Simulation summary

GGA-PBEsol gives AuNi2PtSi2 (space group P3m1) (remark: without LO-TO splitting) a maximum zone-center phonon frequency (no LO-TO splitting) of 394 1/cm.
rev-vdW-DF2 predicts that CLiNS (space group R3m) has a lowest optical phonon frequency at Γ (imaginary shown as negative) of 94.57 1/cm.
r²SCAN predicts that HfNO2Y (space group I2_12_12_1) (remark: doubtful: two programs disagree under PBEsol) has a formation energy per atom of -3.08 eV per atom.
r²SCAN predicts that Hf3O8Sr2 (space group C2/m) (at 1.5 GPa) has a lowest optical phonon frequency at Γ (imaginary shown as negative) of 88.52 1/cm, an average high-frequency dielectric constant of 3.547 and a mean long-wavelength refractive index of 1.883.
r²SCAN+D4 predicts that Sr2P2O7 (space group C2/m) (+2.25% shear strain between [001] and [010]) has a lowest optical phonon frequency at Γ (imaginary shown as negative) of 43.14 1/cm, an average high-frequency dielectric constant of 2.576 and a mean long-wavelength refractive index of 1.605.
r²SCAN+D3(BJ)-ATM gives Cu3GaZr2 (space group R-3m) a formation energy per atom of -0.30 eV per atom.
GGA-PBEsol predicts that Al4GaN5 (space group R-3m) has a lowest optical phonon frequency at Γ (imaginary shown as negative) of 135.1 1/cm, an average high-frequency dielectric constant of 5.623, an in-plane (⊥ c) lattice thermal conductivity at room temperature of 26.01 W/mK, a mean long-wavelength refractive index of 2.371 and a ne − no of -0.002.
PET-OMat-S (machine-learned potential) predicts that chalcopyrite CdP2Si (-1.5% biaxial strain in the (001) plane) has an atomic volume of 21.4 A^3/atom.
rVV10 gives MoS6V2 (space group R-3) (remark: without LO-TO splitting) a maximum zone-center phonon frequency (no LO-TO splitting) of 414 1/cm.
r²SCAN predicts that AuCu2 (space group Cmcm) has a resistivity ρ at 300 K of 3.5 micro-ohm cm.
HSE gives pyrochlore Lu2O7Zr2 a formation energy per atom of -3.57 eV per atom.
DFT-LDA predicts that GaSiTi (space group Cmcm) (-2.4% biaxial strain in the (001) plane) has an average DOS within approximately ±0.2 eV of the Fermi level of 0.490 states/eV per atom, a total energy per atom referenced to zero strain of 13.48 meV per atom and an average in-plane normal stress (+ tensile, − compressive) of -6.712 GPa.
GGA-PBEsol predicts that CGaNb2 MAX phase (-1.5% biaxial strain in the (0001) plane) (remark: without LO-TO splitting) has a maximum zone-center phonon frequency (no LO-TO splitting) of 670 1/cm.
GGA-PBEsol gives AlHf2Nb (space group P4/mmm) a bulk modulus of 130 GPa.
HSE06+D3(BJ) predicts that NiPdTe4 (space group P2/m) has an average DOS within approximately ±0.2 eV of the Fermi level of 0.355 states/eV per atom, a G_VRH of 39.50 GPa, a Young's modulus E in the Hill approximation of 101.4 GPa, a VRH Poisson's ratio of 0.284, a polycrystalline longitudinal elastic wave velocity vl of 3.916 km/s and a transverse acoustic velocity vT in polycrystalline form of 2.151 km/s.
optB88-vdW gives CrNb3V2 (space group Cmmm) (+1.2% biaxial strain in the (001) plane) an average DOS within approximately ±0.2 eV of the Fermi level of 1.444 states/eV per atom.
GGA-PBEsol predicts that AsBa4Br5 (space group Immm) has an atomic volume of 38.8 A^3/atom.
HSE predicts that CaPd2Y (space group P4/mmm) has an atomic volume of 22.2 A^3/atom.
r²SCAN gives Al6As5Sb (space group P3m1) (+3% biaxial strain in the (0001) plane) a total energy per atom referenced to zero strain of 20.35 meV per atom and an average in-plane normal stress (+ tensile, − compressive) of 4.343 GPa.
GGA-PBEsol predicts that Co3Ge2Sn2 (space group Immm) (remark: without LO-TO splitting) has a maximum zone-center phonon frequency (no LO-TO splitting) of 266 1/cm.
r²SCAN+rVV10 predicts that LaO3Sc (space group P2_1/m) has an atomic volume of 15.7 A^3/atom. In experiments on LaO3Sc (Pnma), the volume is 13.31 Å³/atom (diffraction).
SevenNet-0 (machine-learned potential) predicts that As2Ca (space group C2/m) has an atomic volume of 24.4 A^3/atom.
GGA-PBEsol gives Mg2STe3Zn2 (space group Pmm2) (+2% uniaxial strain along [100]) (remark: doubtful) an average high-frequency dielectric constant of 6.885 and a mean long-wavelength refractive index of 2.624.
r²SCAN predicts that Cd4Hg2STe5 (space group P3m1) has a lattice parameter a of 4.570 Å, a c lattice constant of 22.34 Å, a volumetric mass density of 6.251 g/cc, a mean distance to the closest neighbouring atom of 2.767 Å, a d_min(S–first shell) of 2.540 Å and a distance from sulfur to the furthest atom in its first coordination sphere of 2.709 Å.
PBEsol+DMFT predicts that CaFe2Si2 (space group I4/mmm) (-1% uniaxial strain along [100]) has a largest long-lived d-shell local moment in the paramagnetic state of 1.169 Bohr magnetons, a max. instantaneous d moment of 2.019 Bohr magnetons and a m*/m_band of 2.593.
r²SCAN predicts that Ba2CdF2Se2 (space group P-4m2) has an orientationally averaged effective hole mass (harmonic average) of 0.920 m_e.
r²SCAN gives MoTa2W4 (space group R-3m) (remark: without LO-TO splitting) a maximum zone-center phonon frequency (no LO-TO splitting) of 240 1/cm.
DFT-LDA predicts that Ni3Sn (space group P63/mmc) (+1.2% uniaxial strain along [1-100]) has an average DOS within approximately ±0.2 eV of the Fermi level of 0.607 states/eV per atom.
PET-OMAD-S (machine-learned potential) predicts that HfS3Ti2 (space group P-62c) has a G_VRH of 102.7 GPa, a Young's modulus E in the Hill approximation of 249.4 GPa, a largest normal-mode wavenumber at the simulation cell's Brillouin-zone center of 381.7 1/cm, a mixing energy relative to TiS and HfS in the P-6m2 structure of 22.54 meV per atom, a VRH Poisson's ratio of 0.214 and a polycrystalline longitudinal elastic wave velocity vl of 6.469 km/s.
MACE-MPA-0 (machine-learned potential) gives Zr2MgIn (space group I4/mmm) an elastic stiffness constant C44 of 76.11 GPa, a VRH Poisson's ratio of 0.284, a polycrystalline longitudinal elastic wave velocity vl of 4.840 km/s, a transverse acoustic velocity vT in polycrystalline form of 2.660 km/s and a Debye temperature (elastic) of 314.7 K.
SevenNet-0+D3(BJ) (machine-learned potential) gives Pt2S4Se4TiZr (space group C2/m) a lowest optical phonon frequency at Γ (imaginary shown as negative) of -29.20 1/cm.
DD-RSH-CAM gives Al3InN6Sc2 (space group P3m1) a calculated energy band gap of 2.90 eV.